Q: What does r²SCAN give for LuScTa2O8 in No. 3 ((100) in-plane biaxial strain of -0.75%)?
A: The lattice constant a is 4.957 Å, the lattice constant b is 5.668 Å, the lattice constant c is 5.141 Å, the density is 8.168 g/cm³, the mean distance to the nearest neighbour is 1.963 Å and the shortest distance from Sc to its first shell of neighbours is 2.110 Å.

Q: What does SCAN give for TaV5C4 in No. 83?
A: The density of states within about 0.2 eV of the Fermi level is 0.496 states/eV per atom.

Q: What does HSE12 give for molybdenum mononitride (MoN) in No. 194?
A: The density of states within about 0.2 eV of the Fermi level is 0.246 states/eV per atom.

Q: What does r²SCAN give for Fe7Si in I4/mmm?
A: The density of states within about 0.2 eV of the Fermi level is 0.555 states/eV per atom, the spin polarisation near the Fermi level is -35.72 % and the largest spin moment on one atom is 2.725 μB.

When Si0.5Ge0.5 (diamond-type random alloy, Fd-3m) is measured, the highest zone-centre phonon is 490 cm⁻¹ (film, 300 K, Raman scattering).
Task: estimate the GFN1-xTB (tight binding) result for SiGe in P-6m2 (-0.75% biaxial strain in the (10-10) plane) (remark: without LO-TO splitting).
Answer: highest zone-center phonon frequency 382 cm⁻¹

Q: What does MACE-MPA-0 (machine-learned potential) give for Hf4AuHgC2 in No. 187?
A: The lowest optical phonon at the zone centre (negative if imaginary) is 39.97 cm⁻¹.

Task: estimate the PBEsol result for scheelite-type potassium pertechnetate ((001) in-plane biaxial strain of -1.6%) (remark: doubtful).
Answer: hole mass (harmonic mean over directions) 4.627 m_e

Task: estimate the HSE06 result for V2GaC in P63/mmc (-1.2% biaxial strain in the (10-10) plane).
Answer: density of states within about 0.2 eV of the Fermi level 0.414 states/eV per atom, energy relative to the unstrained cell 4.586 meV/atom and mean in-plane stress, positive in tension -5.407 GPa

In experiments on BiNbO4 (P-1), the optical gap is 3.36 eV (at an unstated temperature, by diffuse reflectance, on a polycrystal).
Task: estimate the MS-PBEl result for bismuth niobate (BiNbO4) in No. 2 ((010) in-plane biaxial strain of +1%).
Answer: theoretical smallest direct gap 2.956 eV

Q: What does HSE06 give for LaScP2 in No. 166 (remark: doubtful: it includes the strain energy of another functional's geometry)?
A: The formation energy is -1.68 eV per atom.

Q: What does r2SCAN0 give for Ba2TbSbO6 in No. 225?
A: The largest spin moment on one atom is 5.858 μB.

Q: What does MACE-MPA-0 (machine-learned potential) give for HfCo2Ni2Al3 in No. 115 (remark: without LO-TO splitting)?
A: The highest zone-center phonon frequency is 324 cm⁻¹.